Simulation summary

| compound | symmetry | system | method | remark | result | measured |
|---|---|---|---|---|---|---|
| Li4RuH6 | R-3c | neutral Li vacancy (6-fold site), 44-atom cell | LMBJ | - | net μ_spin per cell 1 μB; highest spin moment of any atom 0.419 μB | - |
| D022 vanadium trialuminide | I4/mmm, No. 139 | Pd incorporated on the vanadium sublattice (Pd_V), 1 in 9 | r2SCAN+SOC | - | substitution energy 0.24 eV | - |
| PtPdF5 | C2/c, No. 15 | - | vdW-DF3-opt1 | - | electronic density of states near the Fermi level (within about 0.4 eV) 0.466 states/eV per atom | - |
| TaW4S8Se2 | Cm | sheet, 1 layer | rVV10 | - | electronic density of states near the Fermi level (within about 0.2 eV) 0.261 states/eV per atom | - |
| GST124 | R-3m, No. 166 | neutral Ge-on-Sb antisite (GeSb), 28-atom cell | r2SCAN | - | average outward relaxation of the first-neighbor shell around the defect -0.110 angstrom; displacement d_max of the most displaced host atom 0.235 angstrom | - |
| Li3NbO4 | Pmn21 | - | r2SCAN+D3(BJ)-ATM | - | mean atomic volume 11.0 Å³ per atom | Li3NbO4 (C2/m): volume = 9.48 Å³/atom (300 K, diffraction) |
| titanium orthosilicate | P6_3mc, No. 186 | neutral vacancy on the Ti sublattice (VTi), 36-atom cell, from the pure elements | SevenNet-l3i5 (machine-learned potential) | - | E_form 16.73 eV | - |
| Rb2MgClBr3 | Immm, No. 71 | - | r2SCAN+D3(BJ) | - | formation energy from the elements -2.14 eV per atom | - |
| Na3Cu2SbO6 | C2/m, No. 12 | Ga incorporated on the Cu sublattice (GaCu), 1 in 6 | r2SCAN | not the ground state | length of lattice vector a 5.620 angstrom; length of lattice vector b 8.949 angstrom; unit-cell parameter c 5.792 angstrom; average distance from the dopant site to its 4 nearest neighbors 1.992 angstrom; relative change in volume per atom -0.535 % | - |
| ZrVTe4 | P2/m | - | r2SCAN+D3(BJ) | - | magnetization M 0.24 Bohr magnetons per atom | - |
| AcBr2I | Cmcm | (010) surface, 12.2 Å film | r2SCAN | - | surface energy 0.09 J/m² | - |
| Cs2PdSe2 | Pbam, No. 55 | - | PBEsol | - | directionally averaged hole effective mass (harmonic mean) 0.888 m₀; polycrystalline shear modulus in the Voigt-Reuss-Hill approximation 11.53 GPa; E_VRH 30.44 GPa; highest zone-center phonon frequency of the computed cell 231.9 cm-1; ν_VRH 0.320; longitudinal wave velocity of the polycrystalline aggregate 2.784 km s⁻¹ | - |